{"compound": "monoclinic ordered Sc₀.₃₇₅In₀.₁₂₅Al₀.₅N", "space_group": "Cm, monoclinic", "system": "Ge dopant on an Al site (site 4 of 4), substitution level 1/8", "method": "HLE17", "calculated width of the largest electronic gap close to EF [eV]": 1.528, "calculated highest occupied to lowest unoccupied eigenvalue gap [eV]": 0.000}
{"compound": "Ti5Si", "space_group": "Cmmm", "system": "(100) surface, 3.9 Å film", "method": "PBEsol", "surface energy γ [J m⁻²]": 1.82}
{"compound": "MgLa2YO", "space_group": "P4/mmm", "system": "neutral La-on-Mg antisite, 40-atom cell, from the pure elements", "method": "TM", "remark": "doubtful: it includes the strain energy of another functional's geometry", "energy of formation [eV]": 0.71}
{"compound": "W3MoSe6Te2", "space_group": "Cm", "system": "I substituting for Te, 1 in 4", "method": "rVV10", "calculated width of the largest electronic gap close to EF [eV]": 0.697, "calculated highest occupied to lowest unoccupied eigenvalue gap [eV]": 0.000}
{"compound": "monoclinic ordered Mg₀.₄Zn₀.₆Se₀.₄Te₀.₆", "space_group": "Cm, monoclinic", "system": "Al dopant on a Zn site (site 1 of 3), substitution level 1/9", "method": "r²SCAN+D3(BJ)-ATM", "energy of substitution [eV]": 1.44}
{"compound": "rhombohedral Mn₃Fe₅", "space_group": "R-3m, rhombohedral", "system": "Cu dopant on a Fe site (site 3 of 3), 20% Cu-doped", "method": "PBEsol", "remark": "doubtful", "relative variation of the volume per atom [%]": 3.096}
{"compound": "orthorhombic Pt₂Cu₅Ge", "space_group": "Pbam, orthorhombic", "system": "neutral Cu-on-Pt antisite defect, 32-atom host supercell", "method": "HISS", "near-Fermi-level density of states (DOS, window half-width ≈ 0.4 eV) [states/eV per atom]": 0.239}
{"compound": "Zr4FeGa", "space_group": "P4/mcc", "system": "(110) surface, 4.6 Å film", "method": "HSE06", "near-Fermi-level density of states (DOS, window half-width ≈ 0.2 eV) [states/eV per atom]": 0.870}
{"compound": "tetragonal SrPtZn", "space_group": "P4/nmm, tetragonal", "method": "PET-MAD-S 1.6 (machine-learned potential)", "Voigt–Reuss–Hill shear modulus [GPa]": 24.07, "E_Hill [GPa]": 63.15, "elastic stiffness c11 [GPa]": 92.24, "elastic stiffness c12 [GPa]": 29.89, "elastic stiffness c13 [GPa]": 47.86, "elastic stiffness c33 [GPa]": 68.14}
{"compound": "tetragonal ordered Hf₀.₆Zr₀.₄C (110)", "space_group": "I4/mmm, tetragonal", "system": "4.6 Å thick film", "method": "r²SCAN+SOC", "work function [eV]": 3.00}
{"compound": "B20 RuSi", "system": "Lu dopant on a Ru site, substitution level 1/16", "method": "HSE06", "calculated width of the largest electronic gap close to EF [eV]": 0.285, "calculated highest occupied to lowest unoccupied eigenvalue gap [eV]": 0.000, "experiment": "undoped RuSi (P213): band gap 0.31 eV (activated resistivity)"}
{"compound": "WRu2Ni", "space_group": "P4/mmm", "system": "neutral Ni-on-W antisite, 32-atom cell", "method": "EV93", "near-Fermi-level density of states (DOS, window half-width ≈ 0.4 eV) [states/eV per atom]": 0.876}